Calculated properties

* O$_{2}$RbSc (P6$_{3}$/mmc): r2SCAN V/N 14.6 Å³/atom [measured: volume = 14.63 Å³/atom (diffraction)]
* Cu$_{2}$In$_{2}$MgS$_{5}$ (Cm): HSE06 calculated minimum direct band gap 1.26 eV, calculated energy gap including spin-orbit interaction 1.26 eV